First-principles data

C3NH5Br, sheet; rVV10 (remark: doubtful); mean electron mass: 7.08 electron masses
C₂₈H₃₂CdO₉ (C2, #5); HSE06+D3(BJ); calculated smallest direct gap: 3.771 eV
Nb₆InSn (Pm-3, #200); hybrid DFT (HSE06); density of states within about 0.2 eV of the Fermi level: 1.014 states/eV per atom
WZrSiGe₃ (C2, #5); DFT (r2SCAN); volume: 16.3 Å³ per atom
Nb₇Ru (Im-3m, #229), uniaxial [001] strain of +1.5%; GFN1-xTB (tight binding); energy relative to the unstrained cell: 1.508 meV/atom; uniaxial stress, positive in tension: 1.658 GPa
RuCo₄Cu₄ (I4/mmm, #139); hybrid DFT (HSE06); volume: 12.3 Å³ per atom
SrCu₃Ge₄O₁₂ (Im-3, #204); DFT (PBEsol) (remark: doubtful); mean electron mass: 4.57 electron masses
C₂Cl₄N₃P (Cmcm, #63); r2SCAN+D3(BJ)-ATM; calculated smallest direct gap: 3.995 eV
Ti₃NbMn₄ (C2/m, #12); r2SCAN+rVV10; volume: 13.2 Å³ per atom
Ni₂SiO₄ spinel, (001) in-plane biaxial strain of +3%; rigid-ion Morse (force field); volume: 9.8 Å³ per atom [expt.: unstrained Ni2SiO4 (Fd-3m): volume = 9.30 Å³/atom (293 K, diffraction)]
C₁₆H₈N₂ (P-1, #2); rVV10 (remark: doubtful: the cell isn't fully relaxed; without LO-TO splitting); top optical phonon: 3124 cm⁻¹
Ca₂Fe₂Ga₂C (C2/m, #12); TM; net moment: 0.14 μB per atom
Sr₂ScTaO₆ (P4/mmm, #123); DFT (LDA); energy of formation: -3.52 eV per atom
ZnRhTe (F-43m, #216); LAK (remark: doubtful: the k-mesh, or the interpolation on it, may be too coarse); density of states within about 0.2 eV of the Fermi level: 0.445 states/eV per atom
Hf₂PtNiSi₄ (Pm, #6), (001) in-plane biaxial strain of -0.75%; AM05; density of states within about 0.2 eV of the Fermi level: 0.273 states/eV per atom; energy relative to the unstrained cell: 1.252 meV/atom; mean in-plane stress, positive in tension: -1.853 GPa
rhombohedral Se (R-3, #148); r2SCAN+D3(BJ) (remark: doubtful); hole mass (harmonic mean over directions): 1.750 m_e [expt.: Se (trigonal, P3121): hole mass = 1.4 m_e (density-of-states)]